Computed values

GGA-PBEsol gives Cu₂ZrNb (P4mm, No. 99) a lowest zone-center optical phonon frequency (negative if imaginary) of 134.8 cm-1.

rVV10 gives AgHSe (Aem2, No. 39) (+1% isotropic strain within the (100) plane) a lowest zone-center optical phonon frequency (negative if imaginary) of 47.60 cm-1.

HSE12s predicts that Sr₂LiAsO (P4/mmm, No. 123) has an electron effective mass m* of 0.23 mₑ.

GGA-PBEsol gives Sn₂Mn₂Ba (I4/mmm, No. 139) ([100]–[001] shear strain: +2.25%) a theoretical band gap of 0.00 eV.

GGA-PBEsol predicts that GaNiV₄ (Cmmm, No. 65) has a volume per atom of 12.8 A^3/atom.

r²SCAN predicts that CdNa₂Cl₄ (Cmmm, No. 65) (at the lattice parameters of Na₂CdBr₄) has a static k value of 7.6.

vdW-DF predicts that AlZn₃MgLi (R3m, No. 160) has a theoretical band gap of 0.00 eV.

Experiment gives GaAgS2 (I-42d) a bulk modulus of 60 GPa (give or take 8, by high-pressure x-ray diffraction). r²SCAN gives chalcopyrite GaAgS₂ a bulk modulus of 70 GPa.

Experimentally, unstrained SiC (3C, F-43m) has an electronic permittivity of 6.5. Experimentally, unstrained SiC (6H, P63mc) has a refractive index of 2.72. GGA-PBEsol predicts that 21R-SiC (+2.4% strain applied along the [11̄00] axis) has a lowest zone-center optical phonon frequency (negative if imaginary) of 121.2 cm-1, an orientationally averaged electronic relative permittivity εr,∞ of 7.226 and a mean long-wavelength refractive index of 2.688.

MACE-MPA-0 (machine-learned potential) predicts that YLa₂Mg (P4mm, No. 99) (+1.6% isotropic strain within the (001) plane) has an E_strain of 1.382 meV/atom and a mean in-plane normal stress in the tension-positive convention of 0.444 GPa.

r²SCAN gives Ga₂B₃P₅ (Imm2, No. 44) a lowest zone-center optical phonon frequency (negative if imaginary) of 97.79 cm-1, a directionally averaged lattice thermal conductivity κL at 300 K of 51.35 W m-1 K-1 and an isotopically pure lattice thermal conductivity κ_pure at 300 K, averaged over x, y and z of 54.66 W m-1 K-1.

PET-OMAD-S (machine-learned potential) predicts that SrLa (P-3m1) (remark: without LO-TO splitting) has a highest phonon wavenumber at q = 0 (without LO–TO splitting) of 100 cm-1.

AM05 gives VTiSi₂C₄ (Pm, No. 6) a theoretical band gap of 0.00 eV.

r²SCAN gives Na₃H₂At (I4/mmm, No. 139) an electron effective mass m* of 0.46 mₑ.

r²SCAN+D3(BJ) gives 2Ha-TaSe₂ (-0.8% strain applied along the [11̄00] axis) an average lateral strain of 0.174 %.

PET-OMat-S (machine-learned potential) gives ZrZnIr₂ (I4/mmm, No. 139) a volume per atom of 16.0 A^3/atom.